First-principles data

At the DFT-r2SCAN level, In6N2P3As [P3m1, No. 156] (remark: without LO-TO splitting) shows a highest zone-center phonon of 528 cm⁻¹.
At the DFT-PBEsol level, V3Mo2Pd [P4/mmm] shows a bulk modulus of 226 GPa.
At the DFT-HSE06 level, Cu2InAlTeSe3 [P1] shows a theoretical smallest direct gap of 1.440 eV.
According to PET-MAD-S 1.6 (machine-learned potential), Pb2HfGeO8 [Pmmm, No. 47] has a shear modulus (Hill average) of 76.29 GPa, a Young's modulus (Hill average) of 200.8 GPa, a Poisson's ratio (Hill average) of 0.316, a longitudinal speed of sound in a polycrystal of 5.690 km/s, a transverse speed of sound in a polycrystal of 2.949 km/s and an elastic Debye temperature of 423.3 K.
According to DFT-HSE06, Cd7Se5Te2 [R3m, No. 160] has a theoretical smallest direct gap of 0.921 eV.
According to DFT-PBEsol, FeBaO3 [Pm-3m, No. 221] (biaxial ε∥ = -1.5%, (001) plane) has a volume of 11.5 Å³ per atom. Experimentally, unstrained FeBaO3 (R3m) has a volume of 13.08 Å³/atom (293 K, diffraction).
At the DFT-r2SCAN level, SnAuPd4 [C2/m, No. 12] (under uniaxial strain of +0.75% in the [001] direction) shows a lattice constant a of 8.871 Å, a lattice constant b of 3.916 Å, a lattice constant c of 5.856 Å, a density of 12.73 g/cm³, a mean distance to the nearest neighbour of 2.790 Å and a shortest distance from Au to its first shell of neighbours of 2.814 Å.
At the PET-MAD-S 1.6 (machine-learned potential) level, Ni4Sr3BaSi4 [I4mm, No. 107] (4 GPa) (remark: without LO-TO splitting) shows a highest zone-center phonon of 333 cm⁻¹.
According to SevenNet-0 (machine-learned potential), ZnMg6O7 [I4/mmm, No. 139] has a formation energy of -2.53 eV per atom.
According to EV93, MgAs2O6 [P-31m, No. 162] has a theoretical smallest direct gap of 3.855 eV.
According to rVV10, NaH4WNS4 [I-4, No. 82] has a volume of 18.4 Å³ per atom.
At the DFT-r2SCAN level, InY2CaO [P4/mmm, No. 123] shows a density of 5.276 g/cm³, a mean distance to the nearest neighbour of 2.592 Å, a lattice constant a of 4.787 Å, a lattice constant c of 4.789 Å and a mean distance from the O site to its 6 nearest neighbours of 2.394 Å.
According to DFT-PBEsol, Mo2Si2C [P63/mmc] (on the lattice of Mo2Ga2C) has a theoretical band gap of 0.00 eV.
According to DFT-PBEsol, ZrCaGeO5 [C2/c, No. 15] (remark: doubtful) has a hole mass (harmonic mean over directions) of 0.947 m_e.
At the DFT-PBEsol level, Mo3Ru2Cu3 [P-4m2] shows a volume of 13.5 Å³ per atom.
At the r2SCAN+D3(BJ) level, ZnGaInO4 [R3m, No. 160] shows a volume of 11.6 Å³ per atom.
At the DFT-PBEsol level, Al5C3N [P63mc, No. 186] (biaxial ε∥ = -1.5%, (10-10) plane) shows a theoretical band gap of 0.53 eV. In the lab, unstrained Al5C3N (alloy, P63/mmc) shows a band gap of 2.2 eV.
According to DFT-r2SCAN, MnRb2Cl5Br [I4mm, No. 107] has a volume of 27.9 Å³ per atom.
According to SevenNet-0 (machine-learned potential), TaRhNi4 [F-43m] (+1.5% biaxial strain in the (001) plane, other dimensions held) has an energy relative to the unstrained cell of 8.015 meV/atom and a mean in-plane stress, positive in tension of 6.786 GPa.
According to PET-OMat-S (machine-learned potential), ZnCd3S3Te [P3m1, No. 156] (biaxial ε∥ = -1.5%, (0001) plane) (remark: without LO-TO splitting) has a highest zone-center phonon of 306 cm⁻¹.
According to TPSS, IrWO5 [Amm2] has a density of states within about 0.2 eV of the Fermi level of 0.238 states/eV per atom.
At the DFT (LDA) level, Sc2PbS4 [R-3m, No. 166] shows a hole mass (harmonic mean over directions) of 0.795 m_e.
According to r2SCAN+rVV10, TaAlCo4 [F-43m] has a density of states within about 0.2 eV of the Fermi level of 1.173 states/eV per atom.
At the PET-OMat-S (machine-learned potential) level, Sr3Bi2 [R-3] (remark: without LO-TO splitting) shows a highest zone-center phonon of 131 cm⁻¹.